Crystal  Symmetry  System  Method  Result  experimental value
Gd<sub>2</sub>BeO<sub>4</sub>  Pna2<sub>1</sub>  -  r²SCAN  volume 11.4 Å³ per atom  -
Mn2Se3  P-3m1  -  r²SCAN  net magnetic moment μ 1.60 μ_B/atom  -
BaZn(CO<sub>3</sub>)<sub>2</sub>  R-3c  -  r2SCANh  net magnetic moment μ 0.00 μ_B/atom  -
OsReBr<sub>6</sub>  P-31m  -  r²SCAN  ρ<sub>calc</sub> 5.98 g/cm3; energy above the lowest-energy combination of other phases 120 meV per atom; cohesive energy E<sub>c</sub> 3.19 eV/atom  -
BaNiO2  Cmcm  -  PBE  volume 16.1 Å³ per atom  volume 15.58 Å³/atom (diffraction)
NbCoP  Pnma  -  r2SCAN with spin-orbit coupling in second variation  r2SCAN m<sub>orb</sub> at the site with the largest local moment 0.028 Bohr magnetons  -
Zr2Cu6P5  R-3m  -  r²SCAN  ΔH<sub>f</sub> -0.62 eV/atom  -
Cu<sub>6</sub>GaGe  Pmm2  -  r²SCAN  ρ<sub>calc</sub> 8.87 g/cm3; energy above the lowest-energy combination of other phases 8 meV per atom; cohesive energy E<sub>c</sub> 3.80 eV/atom; DOS at E<sub>F</sub> 0.29 per eV per atom  -
Ag2TeS3  P-1  -  r2SCAN+rVV10  ΔH<sub>f</sub> -0.06 eV/atom  -
Hf<sub>3</sub>N<sub>3</sub>SeCl  R3m  -  r2SCAN+rVV10  exfoliation energy 16.4 meV/Å²  -
Sr<sub>3</sub>In<sub>2</sub>P<sub>4</sub>  Pnnm  -  r²SCAN  net magnetic moment μ 0.00 μ_B/atom  -
TiTaNi  Fddd  -  PBE  incompressibility 177 GPa  -
TcO(SO<sub>4</sub>)  C2/c  -  HSE06  calculated lowest direct bandgap 2.11 eV; ρ<sub>calc</sub> 4.04 g/cm3  -
Li<sub>5</sub>NCl<sub>2</sub>  R-3m  -  r²SCAN  calculated lowest direct bandgap 2.67 eV  -
Ti2B2N  R-3m  no spin  PBE  incompressibility 261 GPa  -
Tl<sub>2</sub>Hf<sub>3</sub>Se<sub>4</sub>Br<sub>6</sub>  R-3  -  HSE06, on r2SCAN+rVV10's cells  HSE06 band gap change under 1% in-plane tensile strain 148 meV  -
Cs<sub>2</sub>CrI<sub>4</sub>  P2<sub>1</sub>/c  -  r2SCAN+rVV10  net magnetic moment μ 0.00 μ_B/atom  -
Na<sub>2</sub>NiS<sub>2</sub>  Ibam  -  r²SCAN  ρ<sub>calc</sub> 2.83 g/cm3; energy above the lowest-energy combination of other phases 38 meV per atom; cohesive energy E<sub>c</sub> 3.47 eV/atom  -
Na<sub>2</sub>CuCoF<sub>6</sub>  P1  -  r²SCAN  ΔH<sub>f</sub> -2.42 eV/atom  -
MoCl<sub>3</sub> (molybdenum trichloride)  C2/m  -  PBE  volume 26.7 Å³ per atom  MoCl3 (C2/c): volume 22.32 Å³/atom (diffraction)
KVBr<sub>2</sub>F  Pnma  -  r²SCAN  ΔH<sub>f</sub> -2.05 eV/atom  -
CeCdV<sub>2</sub>O<sub>8</sub>  I-4m2  -  r²SCAN  volume 13.5 Å³ per atom  -
Fe2O(AsO4)  C2/c  -  r2SCAN+U  largest atomic magnetic moment 3.95 Bohr magnetons; spontaneous magnetization 0.00 T; min(E<sub>non</sub>-FM) − E<sub>FM</sub> -56 meV per magnetic atom  -
CsPb2Br5  P21/c  -  r2SCAN+rVV10  net magnetic moment μ 0.00 μ_B/atom  -
MgFe2O3  C2  -  r2SCAN+U  ρ<sub>calc</sub> 5.09 g/cm3; energy above the lowest-energy combination of other phases 19 meV per atom  -
Eu<sub>2</sub>PBr  R-3m  -  r2SCAN+rVV10  ρ<sub>calc</sub> 6.08 g/cm3; energy above the lowest-energy combination of other phases -50 meV per atom; cohesive energy E<sub>c</sub> 4.28 eV/atom; DOS at E<sub>F</sub> 0.40 per eV per atom  -
KBe4AsSe3  Amm2  -  r²SCAN  ρ<sub>calc</sub> 3.25 g/cm3; energy above the lowest-energy combination of other phases 28 meV per atom; cohesive energy E<sub>c</sub> 3.74 eV/atom  -
TiCoAuZn  P4/nmm  -  r²SCAN  largest atomic magnetic moment 1.54 Bohr magnetons; spontaneous magnetization 0.26 T; magnitude of the spin polarization at the Fermi level 55 %; min(E<sub>non</sub>-FM) − E<sub>FM</sub> 9 meV per magnetic atom  -
TcOF<sub>2</sub>  Cc  -  r2SCAN+rVV10  ρ<sub>calc</sub> 5.10 g/cm3; energy above the lowest-energy combination of other phases -14 meV per atom; cohesive energy E<sub>c</sub> 4.97 eV/atom  -
BeRe<sub>2</sub>O<sub>8</sub> (beryllium perrhenate)  P-3m1  -  HSE06  calculated lowest direct bandgap 5.23 eV  -
H2POI3  Cm  -  optB86b-vdW  net magnetic moment μ 0.00 μ_B/atom  -
CeNi<sub>4</sub>B  P6/mmm  -  r²SCAN  net magnetic moment μ 0.00 μ_B/atom  -